When spinel manganese ferrite is calculated with HSE, the highest vibration at Γ, without the longitudinal shift, in HSE06 is 649 cm⁻¹, the strength of the strongest infrared line in HSE06 is 4105 km/mol per formula unit, the strength per volume of all the infrared lines in HSE06 is 73.07 km/mol per Å³, the share of the strongest infrared line in the strength of all, in HSE06 is 73 % and the frequency of the strongest infrared line in HSE06 is 289 cm⁻¹. In experiments on MnFe2O4 (Fd-3m), the highest zone-centre phonon is 609 cm⁻¹ (nanostructure, 6 nm, Raman).